First-principles data

## PrPt (Pnma)
BLYP results
unit-cell edge length a: 7.633 Å
lattice parameter b: 4.693 Å
unit-cell edge length c: 5.895 Å

## δ-NbNi3
DFT-LDA results
unit-cell edge length a: 4.158 Å
lattice parameter b: 4.998 Å
unit-cell edge length c: 4.455 Å
expt.: a = 4.26, b = 5.116, c = 4.565 Å (diffraction, on the paper's own axes)

## NdB4 (P4/mbm)
RPBE results
unit-cell edge length a: 7.281 Å
unit-cell edge length c: 4.147 Å
expt.: a = 7.219, c = 4.102 Å (tetragonal)

## CaFe2O4-type SrIn2O4
r2SCANh results
unit-cell edge length a: 9.823 Å
lattice parameter b: 3.264 Å
unit-cell edge length c: 11.497 Å
expt.: a = 9.809, b = 3.265, c = 11.449 Å (diffraction, on the paper's own axes)

## GdPd3 (Pm-3m)
vdW-DF2 results
unit-cell edge length a: 4.287 Å
expt.: a = 4.08 Å (diffraction)

## B1 KCl
optB88-vdW results
unit-cell edge length a: 6.248 Å
expt.: a = 6.293 Å (powder XRD)

## LuCoC2 (Amm2)
PBE0 results
unit-cell edge length a: 3.418 Å
lattice parameter b: 4.417 Å
unit-cell edge length c: 5.982 Å
expt.: a = 3.421, b = 4.488, c = 5.989 Å (295 K, powder X-ray diffraction, on the paper's own axes)

## A15 Mo3Al (Pm-3n)
r2SCAN+D4 results
unit-cell edge length a: 4.934 Å
expt.: a = 4.95 Å (A15)

## CsCl-type HfCo
PBE0 results
unit-cell edge length a: 3.207 Å
expt.: a = 3.164 Å (CsCl type)

## Ba2YInSe5 (Cmc21)
optB86b-vdW results
unit-cell edge length a: 4.270 Å
lattice parameter b: 18.750 Å
unit-cell edge length c: 13.272 Å
expt.: a = 4.252, b = 18.74, c = 13.271 Å (153 K, diffraction, on the paper's own axes)

## rhombohedral TiF3 (R-3c)
rVV10 results
unit-cell edge length a: 5.549 Å
unit-cell edge length c: 13.680 Å
expt.: a = 5.426, c = 13.634 Å (VF3 type)

## CsBa2SnS4Cl (P21/c)
r2SCAN0 results
unit-cell edge length a: 10.009 Å
lattice parameter b: 8.879 Å
unit-cell edge length c: 12.644 Å
β: 90.87 °

## demicheleite-(I) (BiSI)
BLYP results
remark: it relaxed far from the starting structure
unit-cell edge length a: 10.467 Å
lattice parameter b: 4.371 Å
unit-cell edge length c: 13.346 Å
expt.: a = 8.46, b = 4.14, c = 10.15 Å (diffraction, on the paper's own axes)

## Ni2TiSn (Fm-3m)
optB86b-vdW results
unit-cell edge length a: 6.075 Å
expt.: a = 6.089 Å (diffraction)

## Sb2O5 (C2/c)
BEEF-vdW results
unit-cell edge length a: 12.927 Å
lattice parameter b: 4.920 Å
unit-cell edge length c: 5.533 Å
β: 103.46 °
expt.: a = 12.65, b = 4.78, c = 5.42 Å (powder, X-ray diffraction, on the paper's own axes)

## Cr3Ir (Pm-3n)
revPBE results
unit-cell edge length a: 4.701 Å
expt.: a = 4.685 Å (A15)